Crystal	Symmetry	System	Theory	Remark	Result	experiment
Ag2TeS3	Cc	-	DD-RSH-CAM with spin-orbit coupling	-	calculated band gap 2.16 eV	-
Lu3Pt4	R-3	-	r²SCAN	-	net moment 0.00 μB per atom	-
kesterite-type copper zinc silicon sulfide	-	-	r²SCAN	-	bulk modulus 87 GPa	-
Nb₃AlC₂	P6₃/mmc	dilute Cu impurity	GGA-PBEsol	-	heat of solution of Cu on Al's site 0.64 eV; heat of solution of Cu on Al's site at saturation 0.88 eV; change of volume by one atom of Cu on Al's site -0.5 Å³	-
Zr₂Fe₃Ir	R3̄m	-	r²SCAN	-	mean energy of a set of vacancies 2.40 eV	-
Ta4MoC4	I4/m	(310) surface	r²SCAN	-	surface energy 2.09 J/m²	-
Ni₂ScSbO₆	R3	-	r²SCAN	-	density 5.84 g/cm³; energy above competing phases -3 meV/atom; cohesive energy 5.30 eV/atom	-
germanium diselenide (GeSe₂)	Fdd2	-	HSE	-	calculated band gap 2.48 eV	GeSe2 (amorphous): optical gap = 2.24 eV (298 K, approximate)
epsilon-titanium monoxide	-	(101̄1) face	r²SCAN	-	adsorption energy of CO by r2SCAN -2.422 eV	-
CaAcIn₂	Fm3̄m	-	r²SCAN	-	mean energy of a set of vacancies 0.76 eV	-
Sb2AsSe2	R-3m	-	r²SCAN+D4	-	density 6.19 g/cm³; energy above competing phases 126 meV/atom; states at Fermi level 0.61 per eV per atom	-
GaAlO₂	R3̄m	(011̄5) face	r²SCAN+rVV10	-	work function 4.14 eV	-
Rh₃Sb₂	P6̄m2	-	r²SCAN	-	volume 19.3 Å³ per atom	-
CaMg₁₅Ge₈Si₈N₃₂	P1	-	r²SCANh	-	volume 11.2 Å³ per atom	-
beta′-AgZn	Pm-3m	-	r²SCAN	-	net moment 0.00 μB per atom	-
Ag₂HgSiTeSe₃	P1	(011) face	r²SCAN+rVV10	perhaps lowered by a distortion	surface energy 0.38 J/m²	-
HgZn₃Te₄	Pmn2₁	-	r²SCAN	-	density 6.25 g/cm³; energy above competing phases 10 meV/atom; cohesive energy 2.21 eV/atom	-
LiCu2Ge	Fm-3m	-	r²SCAN	-	net moment 0.00 μB per atom	-
FeAlSi2	Cmcm	-	GGA-PBEsol	-	energy of formation -0.41 eV per atom	-
CdZn₄O₅	I4̄m2	(118) face	r²SCAN	-	surface energy 1.19 J/m²	-
SnGeSe2	R3m	-	r²SCAN+rVV10	-	energy of formation -0.30 eV per atom	-
MgHgSe₂	I4̄2d	-	HSE	-	calculated least direct gap 1.69 eV; calculated band gap with spin-orbit coupling 1.58 eV	-
La₃PtI₃	I4₁32	-	r²SCAN+rVV10	-	volume 35.9 Å³ per atom	-
CdAlSbSe	R3m	-	r²SCANh	-	calculated least direct gap 1.38 eV; density 4.90 g/cm³; energy above competing phases -29 meV/atom	-
Mn₅GeSi₂	Amm2	(010) face	r²SCAN+rVV10	-	work function 4.83 eV	-
Cd₇ZnTe₈	F4̄3m	K at the Cd position	the study of a defect (r²SCAN+rVV10, along one configuration coordinate)	-	width of the defect's emission band at half its height, at 300 K 0.25 eV; defect's Huang-Rhys factor 16.4	-
Zn₃BeSe₄	I4̄2m	-	r²SCAN+rVV10	-	calculated least direct gap 2.48 eV	-
m-hafnium oxide	-	-	r²SCAN0	-	volume 11.4 Å³ per atom	volume = 11.53 Å³/atom (diffraction)
Ir₃Se₈	R3̄	-	r²SCAN+rVV10	-	energy of formation -0.37 eV per atom	-
CuAu-ordered Ga₂AsP	-	-	r²SCAN	-	net moment 0.00 μB per atom	-
Mg₂FeIr₅B₂	P4/mbm	neutral Fe vacancy defect, Fe-rich regime	r²SCAN	-	defect formation energy 2.22 eV	-
Ti16GaSi31	C2	-	GGA-PBEsol	-	density 4.26 g/cm³; energy above competing phases 10 meV/atom; states at Fermi level 0.40 per eV per atom	-